{"formula": "MnPt5", "sg": "#65", "xc": "PBEsol+DMFT", "maximum dynamically screened moment of a d shell in the paramagnetic state [μ_B]": 3.982, "largest unscreened (instantaneous) d-shell local moment [μ_B]": 4.082}
{"formula": "BaCdSe2O6", "sg": "#148", "xc": "r2SCAN+D3(BJ)", "E_form [eV per atom]": -1.58}
{"formula": "MgCuO2", "sg": "Cmme", "case": "-1.5% uniaxial strain along [010]", "xc": "mBEEF", "DOS near EF (about ±0.2 eV) [states/eV per atom]": 0.252}
{"formula": "LaAlSe2", "sg": "#4", "case": "on the lattice of LaGaSe2", "xc": "PET-MAD-S 1.6 (machine-learned potential)", "remark": "without LO-TO splitting", "top zone-centre optical mode [cm⁻¹]": 299}
{"formula": "In3AlN4", "sg": "P-43m", "case": "+1% biaxial strain in the (001) plane", "xc": "r2SCAN", "volume [Å³/atom]": 14.2}
{"formula": "SnHgSeTe", "sg": "Pmc21", "xc": "r2SCAN+rVV10", "lowest zone-centre optic mode frequency (negative when imaginary) [cm⁻¹]": 18.28}
{"formula": "alpha-SnS", "sg": "Pnma", "case": "at 1 GPa", "xc": "PET-OMAD-S (machine-learned potential)", "remark": "doubtful: it relaxed to a cell whose proportions differ from the given one's by over 8%", "isotropic average of the lattice thermal conductivity tensor at 300 K [W/mK]": 2.109, "directionally averaged lattice thermal conductivity at 300 K without isotope scattering [W/mK]": 2.133, "lab value": "SnS (Pnma) at ambient pressure: thermal conductivity = 2.42 W/(m K) (single crystal, 300 K, light flash and DSC)"}
{"formula": "MoRuIrO6", "sg": "#156", "case": "+1% biaxial strain in the (0001) plane, other dimensions held", "xc": "revTPSS", "DOS near EF (about ±0.2 eV) [states/eV per atom]": 0.257, "electron spin polarization in an energy window around EF [%]": 0.10, "maximum local spin moment [μ_B]": 1.657}
{"formula": "wurtzite gallium nitride", "sg": "#186", "case": "+1% biaxial strain in the (11-20) plane", "xc": "r2SCAN", "remark": "without LO-TO splitting", "top zone-centre optical mode [cm⁻¹]": 681, "lab value": "unstrained GaN (P63mc): highest zone-centre phonon = 692 cm⁻¹ (300 K, inelastic x-ray scattering)"}
{"formula": "MgGeAsP", "sg": "#24", "xc": "LDA", "E_form [eV per atom]": -0.26}
{"formula": "AlN (aluminum nitride)", "sg": "#136", "case": "+2% biaxial strain in the (110) plane", "xc": "LDA", "strain energy per atom [meV per atom]": 11.44, "avg. in-plane stress (+ = tension) [GPa]": 8.403}
{"formula": "W2IrPt", "sg": "#47", "xc": "r2SCAN", "E_form [eV per atom]": -0.25}
{"formula": "Hf3TaO", "sg": "#221", "xc": "LDA", "remark": "without LO-TO splitting", "top zone-centre optical mode [cm⁻¹]": 537}
{"formula": "Au3VSSe3", "sg": "R3m", "xc": "PET-OMAD-S+D3(BJ) (machine-learned potential)", "E_form [eV per atom]": -0.11}
{"formula": "TaIr", "sg": "#123", "xc": "PBEsol+SOC", "DOS near EF (about ±0.2 eV) [states/eV per atom]": 0.759, "⟨vF⟩ [10⁵ m/s]": 6.092}
{"formula": "Cs6OTe2", "sg": "#225", "xc": "PBEsol", "volume [Å³/atom]": 40.9}